{"formula": "monoclinic calcium pyrotantalate", "sg": "P21", "xc": "PBEsol", "minimum optical phonon frequency ω_min at the Γ point (imaginary modes negative) [cm^-1]": 48.57, "average ε∞": 4.558, "directionally averaged long-wavelength refractive index": 2.135}
{"formula": "orthorhombic AuPbBi", "sg": "Fddd", "xc": "MACE-MPA-0 (machine-learned potential)", "polycrystalline shear modulus in the Voigt-Reuss-Hill approximation [GPa]": 8.71, "E_Hill [GPa]": 24.82, "relative energy E_rel (reference: P3m1 structure) [meV per atom]": 2.92, "ν_VRH": 0.425, "polycrystalline longitudinal sound velocity [km/s]": 2.308, "transverse wave speed cT in a polycrystalline solid [km/s]": 0.831}
{"formula": "orthorhombic Ba2Ni3O5", "sg": "Immm", "case": "cell parameters taken from Ba2Cu3O5", "xc": "PBEsol", "density of electronic states g(E) within roughly 0.2 eV on either side of the Fermi level [states/eV per atom]": 0.928, "spin polarization near the Fermi level [%]": -41.44}
{"formula": "RhCu7", "sg": "Fm-3m", "case": "+2% biaxial strain in the (001) plane", "xc": "PET-MAD-S 1.6 (machine-learned potential)", "volume per atom [Å3/atom]": 12.0}
{"formula": "tetragonal CuFeBi", "sg": "P4/nmm", "xc": "PBEsol", "ΔHf [eV per atom]": 0.19}
{"formula": "trigonal HfNbTe4", "sg": "P-3m1", "xc": "rVV10", "ΔHf [eV per atom]": -0.53}
{"formula": "trigonal InGa7Se5S3", "sg": "P3m1", "case": "at a pressure of 3 GPa", "xc": "r2SCAN+D3(BJ)", "me* [m_e]": 0.52}
{"formula": "AuCu2Sn4", "sg": "R-3m", "xc": "PBEsol", "ΔHf [eV per atom]": -0.10}
{"formula": "La2AsSe", "sg": "Fmmm", "xc": "r2SCAN+SOC", "density of electronic states g(E) within roughly 0.4 eV on either side of the Fermi level [states/eV per atom]": 0.418}
{"formula": "rhombohedral Fe3Si2", "sg": "R-3m", "xc": "HSE06", "density of electronic states g(E) within roughly 0.2 eV on either side of the Fermi level [states/eV per atom]": 0.249, "spin polarization near the Fermi level [%]": -16.17, "largest local magnetic moment (spin contribution) [μ_B]": 2.518}
{"formula": "BAlPSb", "sg": "I212121", "xc": "r2SCAN", "me* [m_e]": 0.28}
{"formula": "orthorhombic Li2Ge4O9", "sg": "Pca21", "xc": "HSE06", "theoretical direct gap Eg,dir [eV]": 4.914}
{"formula": "PbGe4O9", "sg": "C2", "xc": "HSE06", "theoretical energy band gap [eV]": 5.33}
{"formula": "PtSi", "sg": "C2/m", "xc": "r2SCAN", "volume per atom [Å3/atom]": 15.8, "experimental value": "PtSi (Pnma): volume 14.95 Å³/atom (diffraction)"}
{"formula": "trigonal MnFe2Co4Pt2", "sg": "P3m1", "case": "ε_biax = +2% in the (0001) plane", "xc": "r2SCAN", "net magnetization [μB/atom]": 1.93}
{"formula": "tetragonal ScMnNS", "sg": "P4/mmm", "xc": "PET-OMat-S (machine-learned potential)", "ΔHf [eV per atom]": -0.96}
{"formula": "cubic Cu6PbWTe8", "sg": "F-43m", "xc": "r2SCAN", "ΔHf [eV per atom]": -0.14}
{"formula": "tetragonal Mn2AlIn", "sg": "P4/mmm", "xc": "LDA", "volume per atom [Å3/atom]": 14.0}
{"formula": "rhombohedral CaIn2BaCl6", "sg": "R3", "xc": "AM05", "me* [m_e]": 0.99}
{"formula": "LaAu2Li2", "sg": "I4/mmm", "case": "+1.6% biaxial strain in the (001) plane, other dimensions held", "xc": "PBEsol", "density of electronic states g(E) within roughly 0.2 eV on either side of the Fermi level [states/eV per atom]": 0.488, "E_strained − E_unstrained [meV per atom]": 4.159, "average in-plane stress (tensile positive) [GPa]": 1.950}
{"formula": "trigonal PbMn2F6", "sg": "P-31m", "case": "moments aligned ferromagnetically", "xc": "r2SCAN", "lattice constant a [Å]": 5.575, "c-axis length [Å]": 5.166, "density [g/cm3]": 5.149, "average nearest-neighbor distance ⟨dNN⟩ [Å]": 2.155}
{"formula": "orthorhombic Ti2Co3NiAl10", "sg": "Amm2", "case": "-1.6% strain applied along the [010] axis", "xc": "HSE06", "volume per atom [Å3/atom]": 13.3}
{"formula": "TiMoNiRu5", "sg": "Pmm2", "xc": "TPSS", "remark": "doubtful: it includes the strain energy of another functional's geometry", "ΔHf [eV per atom]": -0.10}
{"formula": "tetragonal Y2Co2In", "sg": "P4/mbm", "xc": "PET-OMat-S (machine-learned potential)", "volume per atom [Å3/atom]": 20.0}
{"formula": "monoclinic VRe", "sg": "P21/m", "case": "[010], [100] shear strain component = +3%", "xc": "MVS", "density of electronic states g(E) within roughly 0.2 eV on either side of the Fermi level [states/eV per atom]": 0.522, "average Fermi velocity [10⁵ m/s]": 5.337}
{"formula": "RuNi4Al5", "sg": "P4/mmm", "case": "-0.75% uniaxial strain along [001]", "xc": "r2SCAN", "volume per atom [Å3/atom]": 12.1}
{"formula": "C10H6B2F4N4", "sg": "C2/m", "case": "at 2 GPa", "xc": "HSE06+D3(BJ)", "minimum optical phonon frequency ω_min at the Γ point (imaginary modes negative) [cm^-1]": 75.20}
{"formula": "tetragonal Sc3Fe2Cu", "sg": "P4/mmm", "xc": "MACE-MPA-0 (machine-learned potential)", "volume per atom [Å3/atom]": 16.1}
{"formula": "BaAl2ZrO6", "sg": "R32", "case": "at 6 GPa", "xc": "SevenNet-l3i5 (machine-learned potential)", "volume per atom [Å3/atom]": 10.7}
{"formula": "orthorhombic NbMoCu3Al3", "sg": "Pmm2", "case": "-2.4% strain applied along the [001] axis", "xc": "OFR2", "density of electronic states g(E) within roughly 0.2 eV on either side of the Fermi level [states/eV per atom]": 0.584}
{"formula": "Li2TlCl5", "sg": "I4mm", "xc": "r2SCAN+D3(BJ)", "median optical transition energy [eV]": 9.266}
{"formula": "tetragonal TiCo2", "sg": "I41/amd", "xc": "PBEsol", "density of electronic states g(E) within roughly 0.4 eV on either side of the Fermi level [states/eV per atom]": 1.112, "spin polarization near the Fermi level [%]": -5.82, "largest local magnetic moment (spin contribution) [μ_B]": 0.106}